How well do first-principles methods describe La2O2Te (I4/mmm)?

Volume
- experiment: 22.26 Å³/atom (diffraction)
- calculated, r2SCAN+rVV10: 22.12 Å³/atom
- calculated, HSEsol: 21.65 Å³/atom
- calculated, MACE-MPA-0 (machine-learned potential): 22.24 Å³/atom
- calculated, PBEsol: 21.58 Å³/atom
- calculated, PBE0: 22.3 Å³/atom
- calculated, r2SCAN0: 22.29 Å³/atom
- calculated, rVV10: 22.94 Å³/atom
- calculated, PBE: 22.57 Å³/atom
- calculated, LDA: 21.03 Å³/atom
- calculated, AM05: 21.73 Å³/atom
- calculated, r²SCAN: 22.44 Å³/atom
- calculated, HSE06: 22.3 Å³/atom
- calculated, vdW-DF3-opt2: 21.94 Å³/atom
- calculated, rev-vdW-DF2: 22.06 Å³/atom

Lattice constant a
- experiment: 4.123 Å (diffraction)
- experiment: 4.119 Å (powder X-ray diffraction)
- experiment: 4.113 Å (diffraction)
- calculated, PBE: 4.136 Å
- calculated, PBEsol: 4.082 Å
- calculated, BLYP: 4.199 Å
- calculated, optB86b-vdW: 4.113 Å
- calculated, r2SCANh: 4.128 Å
- calculated, r²SCAN: 4.128 Å
- calculated, HSE06+D3: 4.066 Å
- calculated, LAK: 4.18 Å
- calculated, vdW-DF-cx: 4.095 Å
- calculated, r2SCAN+D3: 4.114 Å
- calculated, LDA: 4.048 Å
- calculated, PBE0: 4.119 Å
- calculated, r2SCAN0: 4.12 Å
- calculated, HSE06: 4.118 Å

Lattice constant c
- experiment: 13.085 Å (powder X-ray diffraction)
- experiment: 13.096 Å (X-ray diffraction)
- experiment: 13.08 Å (diffraction)
- experiment: 13.1 Å (tetragonal)
- calculated, r2SCAN+D3: 13.06 Å
- calculated, vdW-DF-cx: 12.92 Å
- calculated, PBE: 13.2 Å
- calculated, PBEsol: 12.96 Å
- calculated, HSEsol: 12.98 Å
- calculated, HSE06: 13.15 Å
- calculated, SCAN: 13.13 Å
- calculated, rVV10: 13.22 Å
- calculated, BLYP: 13.5 Å
- calculated, vdW-DF3-opt2: 12.99 Å
- calculated, r2SCAN0: 13.13 Å
- calculated, PBE+D3: 13 Å
- calculated, r²SCAN: 13.15 Å
- calculated, LDA: 12.83 Å